Simulation summary

At the MS-PBEl level, Hf2VS4Te2 in C2/m (remark: doubtful: the run may have ended in a false, metastable or unconverged electronic or spin state) shows a density of states within about 0.4 eV of the Fermi level of 0.605 states/eV per atom and a largest spin moment on one atom of 0.000 μB. At the r²SCAN+D3(BJ)+SOC level, a neutral Si vacancy (V_Si) (9-fold site) in BaPd6Si4 in P-6m2 (supercell of 33 atoms) shows a density of states within about 0.4 eV of the Fermi level of 0.369 states/eV per atom. According to DFT (PBEsol), TiIrSi in P-62m has a density of states within about 0.4 eV of the Fermi level of 0.659 states/eV per atom. At the DFT (PBEsol) level, TaSiC2 in R3m (remark: doubtful: the average over energy may be far from the value at the Fermi level itself, and can even change the other way) shows a density of states within about 0.4 eV of the Fermi level of 0.341 states/eV per atom. According to HSE12s, HfZr4Se7Te3 in P3m1 has a density of states within about 0.4 eV of the Fermi level of 0.142 states/eV per atom. At the DFT (PBEsol) level, ScTiCo4Ga6 in Amm2 (remark: doubtful: the average over energy may be far from the value at the Fermi level itself, and can even change the other way) shows a density of states within about 0.4 eV of the Fermi level of 0.650 states/eV per atom. According to GAM, substitutional Ir on the Mn site (Ir_Mn) in Heusler MnCo2Si (substitution level 1/8) has a density of states within about 0.4 eV of the Fermi level of 0.484 states/eV per atom, a spin polarisation near the Fermi level of 16.03 %, a net spin moment of the cell of 39.13 μB and a largest spin moment on one atom of 3.213 μB. At the WC level, substitutional O on the N site (O_N) in η-Ti3N2 (substitution level 1/14) shows a density of states within about 0.4 eV of the Fermi level of 0.532 states/eV per atom. According to DFT (PBEsol), a neutral Ag vacancy (V_Ag) (site 3 of 3) in Ag3In in C2/m (supercell of 32 atoms) has a density of states within about 0.4 eV of the Fermi level of 0.315 states/eV per atom. At the DFT (PBEsol) level, a neutral O vacancy (V_O) (3-fold site) in SiBi3O7 in P63 (supercell of 44 atoms) shows a density of states within about 0.4 eV of the Fermi level of 0.346 states/eV per atom. At the DFT (PBEsol) level, substitutional Cu on the Mg site (Cu_Mg) (11-fold site) in Mg3Pt2Sn2 in P63/mmc (substitution level 1/18) shows a density of states within about 0.4 eV of the Fermi level of 0.312 states/eV per atom. According to MS-PBEl, Hf2Zr2SO5 in P1 has a density of states within about 0.4 eV of the Fermi level of 0.379 states/eV per atom. At the r2SCAN meta-GGA level, HfZrIr4Zn2 in I-4m2 shows a density of states within about 0.4 eV of the Fermi level of 0.298 states/eV per atom. At the r²SCAN+D3(BJ)-ATM level, substitutional In on the Al site (In_Al) in Sr3TiAl2O9 in P-3m1 (substitution level 1/6) shows a density of states within about 0.4 eV of the Fermi level of 0.591 states/eV per atom. According to HSE06 hybrid DFT, a neutral O vacancy (V_O) in Sc3GaO in Pm-3m (supercell of 40 atoms) has a density of states within about 0.4 eV of the Fermi level of 0.577 states/eV per atom. At the r²SCAN+SOC level, Fe3Ge in Pm-3m shows a density of states within about 0.4 eV of the Fermi level of 0.462 states/eV per atom, a largest spin moment on one atom of 2.711 μB and a largest orbital moment on one atom, in size of 0.053 μB. In experiments on it, the ordered moment is 2.2 μB (for Fe, by magnetisation measurements). According to BLYP, RuIr2Cu2Al4 in C2 has a density of states within about 0.4 eV of the Fermi level of 0.651 states/eV per atom. At the HSE06 hybrid DFT level, substitutional Ga on the Al site (Ga_Al) (13-fold site) in Mn2FeAl3 in P4/mmm (substitution level 1/12) shows a density of states within about 0.4 eV of the Fermi level of 0.356 states/eV per atom, a spin polarisation near the Fermi level of -38.73 %, a net spin moment of the cell of 26.89 μB and a largest spin moment on one atom of 3.773 μB. At the HSE06 hybrid DFT level, a neutral K self-interstitial (K_i) in KTiF2Cl2 in P4/mmm (supercell of 24 atoms) shows a density of states within about 0.4 eV of the Fermi level of 0.139 states/eV per atom, a spin polarisation near the Fermi level of 99.99 %, a net spin moment of the cell of 5 μB and a largest spin moment on one atom of 0.938 μB. According to r2SCAN meta-GGA, a neutral Sr self-interstitial (Sr_i) in SrCoSeO6 in P312 (supercell of 27 atoms) (remark: doubtful: the run may have ended in a false, metastable or unconverged electronic or spin state) has a density of states within about 0.4 eV of the Fermi level of 0.249 states/eV per atom, a spin polarisation near the Fermi level of -6.31 % and a net spin moment of the cell of 8.967 μB. According to OFR2, Ag substituting for Cu in LaCuO3 in R-3c (1 in 8) has a density of states within about 0.4 eV of the Fermi level of 0.256 states/eV per atom. According to DFT (PBEsol), a neutral Al vacancy (V_Al) in Sc3RuGa2Al3 in P31m (supercell of 27 atoms) has a density of states within about 0.4 eV of the Fermi level of 0.625 states/eV per atom. According to r2SCAN meta-GGA, Sb substituting for S (site 2 of 4) in Ta2WMoS8 in P-6m2 (12.5% Sb) has a density of states within about 0.4 eV of the Fermi level of 0.470 states/eV per atom. According to TM, a neutral Mg vacancy (V_Mg) (14-fold site) in Mg4Pt2PdAu in R-3m (supercell of 32 atoms) has a density of states within about 0.4 eV of the Fermi level of 0.359 states/eV per atom.